monoclinic TaAg2In (space group P2/m)
functional: vdW-DF
E_form: 0.34 eV atom⁻¹

zinc-blende GaAs (space group F-43m), +4.5% shear strain between [001] and [110]
functional: hybrid DFT (HSE06)
remark: without LO-TO splitting
top zone-centre optical mode: 274 1/cm
measured: unstrained GaAs (F-43m): highest zone-centre phonon = 269.1 cm⁻¹ (polycrystal, 295 K, micro-Raman)